Calculated properties

## Cu3Au-type MgPt₃
PBEsol results
density of states within about 0.2 eV of the Fermi energy: 0.868 states/eV per atom
avg. Fermi velocity v_F: 4.511 10⁵ m/s

## Bi₄S₇Sn in P-3m1
rVV10 results
softest optical mode frequency at q = 0 (negative if unstable): 17.83 cm-1

## MoV₅ in C2/m
r2SCAN+rVV10 results
volume: 13.5 Å³/atom

## Ca₂GaSi in Amm2
SCAN results
volume: 24.8 Å³/atom

## Cs2CaZn2Se3S in Cm
HSE06 results
volume: 29.5 Å³/atom

## AsBaCu₂P in I4mm, on the lattice of BaRh2AsP
r2SCAN results
density of states within about 0.2 eV of the Fermi energy: 0.517 states/eV per atom
direction-averaged Drude plasma frequency: 4.280 eV
in-plane Drude plasma frequency: 4.671 eV
c-axis Drude plasma frequency: 3.364 eV
bulk resistivity × MFP, directional mean: 15.07 10⁻¹⁶ Ω m²
ρλ perpendicular to the c-axis: 12.69 10⁻¹⁶ Ω m²

## AuLuO₂ in R-3m
PBEsol results
bulk modulus B: 133 GPa

## InGa3P2Bi2 in P-4m2
r2SCAN results
density of states within about 0.2 eV of the Fermi energy: 0.094 states/eV per atom

## BeTe₄Zn₃ in P-43m
DD-r2SCANH results
calculated energy band gap: 2.90 eV

## Ag₃In in I4/mmm
PBEsol results
volume: 17.7 Å³/atom
observed: Ag3In (Pm-3m): volume = 17.79 Å³/atom (diffraction)

## Cd₂HgSe₃ in Cc
optPBE-vdW results
softest optical mode frequency at q = 0 (negative if unstable): 21.15 cm-1

## trigonal AgC2N3 in P3121, +6.75% shear strain between [0001] and [11-20]
r2SCAN results
remark: without LO-TO splitting
highest phonon wavenumber at q = 0 (without LO–TO splitting): 2392 cm-1

## Al₂BaO₆Zr in P-3m1
HSE06 results
calculated direct band gap: 4.017 eV

## CoPt₂ in Immm
PBEsol results
magnetic moment per atom: 0.86 μB/atom

## C₂Ti₃ in R-3c, on the lattice of Mo3C2
r2SCAN results
phonon-induced electrical resistivity parallel to the basal plane at room temperature: 45.42 uOhm cm
c-axis electron-phonon resistivity at room temperature: 84.75 uOhm cm
electron-phonon coupling constant λ: 0.475
electronic mean free path at room temperature: 3.154 nm

## OS₇Sn₄ in P1
MACE-MPA-0 (machine-learned potential) results
remark: without LO-TO splitting
highest phonon wavenumber at q = 0 (without LO–TO splitting): 712 cm-1

## CuPSe in Pmn2₁
r2SCAN results
softest optical mode frequency at q = 0 (negative if unstable): 93.26 cm-1

## Al₅As₆In in P-31m, -3% uniaxial strain along [1-100]
r2SCAN results
average lateral strain: 0.998 %

## InSnSb in P3m1, -0.75% uniaxial strain along [0001]
WC results
density of states within about 0.2 eV of the Fermi energy: 0.404 states/eV per atom

## CsAuClF2 in C2/m
PBEsol+D3(BJ) results
formation energy per atom: -1.48 eV per atom

## GeSbScSe₄ in R3m
r2SCAN+rVV10 results
lattice parameter a: 3.896 Å
cell parameter along the c axis: 39.97 Å
mass density: 5.263 g/cc
average nearest-neighbour interatomic distance: 2.684 Å

## magnesium selenide in P4₂/mnm, +1.6% biaxial strain in the (100) plane
r2SCAN results
static dielectric constant: 6.7

## AuCa₂ in I4/mmm, on the lattice of Ca2Rh
PBEsol results
electron-phonon resistivity at 300 K: 10.0 uOhm cm

## AlAuZr in F-43m
r2SCAN results
formation energy per atom: -0.67 eV per atom

## 4H-zinc sulfide, -2% uniaxial strain along [11-20]
PBEsol results
calculated direct band gap: 2.059 eV
observed: unstrained ZnS (4H, P63mc): band gap = 3.85 eV

## Fr2ZnF4 in I4/mmm
r2SCAN+D4+SOC results
remark: doubtful
directionally averaged hole effective mass (harmonic mean): 3.597 mₑ

## CrB-type GeY, -3.6% uniaxial strain along [100], other dimensions held
PBEsol results
softest optical mode frequency at q = 0 (negative if unstable): 113.5 cm-1

## In₄LiPd₂Sr in Immm
HSE06 results
bulk modulus B: 59 GPa

## hexagonal gallium nitride, +4.5% shear strain between [0001] and [1-100]
PBEsol+D3 results
calculated energy band gap: 1.86 eV
observed: unstrained GaN (wurtzite, P63mc): band gap = 3.5 eV

## OScSe₂Y in P4/nmm
TPSS results
density of states within about 0.2 eV of the Fermi energy: 0.187 states/eV per atom

## Mo₂V₃ in I4/mmm, on the lattice of Ti3Mo2
PBEsol results
electron-phonon resistivity at 300 K: 18.6 uOhm cm

## AgCuLa₂ in R3m
r2SCAN+rVV10 results
density of states within about 0.2 eV of the Fermi energy: 1.258 states/eV per atom
avg. Fermi velocity v_F: 1.878 10⁵ m/s